{"formula": "Ga4Ti2Dy", "sg": "I4/mmm, tetragonal", "case": "H at an interstitial site", "xc": "r²SCAN", "remark": "4f moments left out", "binding energy (BE) of one additional H atom [eV]": 0.22, "relaxation volume of one H interstitial [Å^3]": 1.0, "change in total magnetic moment of the cell on adding one H atom [Bohr magnetons]": 1.78}
{"formula": "GaAs with 1×10¹³ cm⁻³ Zn at +0.45% strain", "xc": "VASP (r2SCAN)", "E_B [meV]": 22.4, "square root of the mean-square radius [nm]": 4.22}
{"formula": "AuI", "sg": "P4_2/ncm, tetragonal", "xc": "r2SCAN+rVV10", "calculated band gap [eV]": 1.58}
{"formula": "Cr2BrCl2F", "sg": "Pm, monoclinic", "xc": "r2SCAN+rVV10", "net spin moment [μB per atom]": 0.00}
{"formula": "As2TeSe2", "sg": "P21/c", "case": "interstitial H", "xc": "the study of a defect (r2SCAN+rVV10, against HSE06's band edges)", "defect formation enthalpy at mid-gap E_F under the growth conditions most favourable to the defect [eV]": 1.58}
{"formula": "Ba4NaB3N6", "sg": "Im-3m, cubic", "xc": "r²SCAN", "average volume per atom [A^3/atom]": 17.7, "expt.": "volume = 17.72 Å³/atom (diffraction)"}
{"formula": "NpAsS", "sg": "P2_1/m, monoclinic", "xc": "r²SCAN", "calculated band gap [eV]": 0.00}
{"formula": "WScN3", "sg": "R-3, rhombohedral", "case": "H at an interstitial site", "xc": "r2SCAN, against HSE06's band edges", "defect donor level below the conduction band edge [eV]": 0.22, "H_i acceptor level above the VBM [eV]": 2.72, "deepest defect transition level, from the nearer of the VBM and CBM [eV]": 0.22}
{"formula": "CsCl-type RuZr", "xc": "r2SCAN+rVV10", "average volume per atom [A^3/atom]": 17.2, "expt.": "volume = 17.21 Å³/atom (diffraction)"}
{"formula": "Y2PoO2", "sg": "I4/mmm, tetragonal", "xc": "DD-r2SCANH with spin-orbit coupling", "calculated band gap [eV]": 1.44}
{"formula": "ScBi2O4Br", "sg": "P4/mmm, tetragonal", "xc": "HSE", "calculated band gap [eV]": 2.58}
{"formula": "GeNCl", "sg": "P4/nmm, tetragonal", "xc": "r2SCAN+D4", "net spin moment [μB per atom]": 0.00}
{"formula": "ScOBr", "sg": "Pmmn, orthorhombic", "xc": "r2SCAN+rVV10", "formation energy [eV per atom]": -3.08}
{"formula": "IrBa3C", "sg": "Cmcm, orthorhombic", "xc": "r2SCAN+rVV10", "mass density [g cm⁻³]": 5.20, "E_coh [eV per atom]": 4.55, "DOS at E_F [per eV per atom]": 0.565}
{"formula": "ZnMg2As2", "sg": "P3m1, trigonal", "xc": "r²SCAN", "formation energy [eV per atom]": -0.60}
{"formula": "As-doped CdTe (10^17.75 cm⁻³) grown at 1000 °C with an anion share of 0.2", "xc": "VASP (PBEsol)", "log10 of the free hole concentration p in cm⁻³": 17.69, "common logarithm of the compensating charge per cubic centimetre": 16.45, "supersaturation (μ − μ_sat) [eV]": -0.836}
{"formula": "ScCoRa3O6", "sg": "Aea2, orthorhombic", "xc": "r²SCAN", "formation energy [eV per atom]": -2.64}
{"formula": "HgY2S4", "sg": "P-1, triclinic", "case": "(001) facet, alt. termination", "xc": "r2SCAN+rVV10", "surface energy γ [J/m2]": 1.63}
{"formula": "BiTlBrCl5", "sg": "C2/m, monoclinic", "case": "(100) facet", "xc": "vdW-DF3-opt2", "surface energy γ [J/m2]": 0.10}
{"formula": "LaPoF", "sg": "P6_3/mmc, hexagonal", "xc": "r2SCAN+rVV10", "net spin moment [μB per atom]": 0.00}
{"formula": "Y3Si5 on Si, 1/3 Sn in plane 1, doped to 3 × 10²⁰ cm⁻³", "xc": "PBEsol interface lineup with HSE06 bulk band edges including spin-orbit coupling", "electron barrier height [eV]": 0.368}
{"formula": "cubic Laves phase V2Zr", "xc": "r²SCAN", "mass density [g cm⁻³]": 6.28, "decomposition energy ΔE_d (compound minus competing phases) [meV per atom]": 63, "E_coh [eV per atom]": 4.95, "DOS at E_F [per eV per atom]": 1.42, "expt.": "density = 6.4 g/cm³"}
{"formula": "Ta2Se3", "sg": "R3m, rhombohedral", "xc": "r2SCAN+rVV10", "formation energy [eV per atom]": -0.89}
{"formula": "⅔ F + ⅓ N on Si(111) at +3% strain", "xc": "Our DFT code (LDA)", "energy change upon grafting [eV per site]": 0.236, "surface ionization potential [eV]": 5.76, "electron affinity [eV]": 5.48}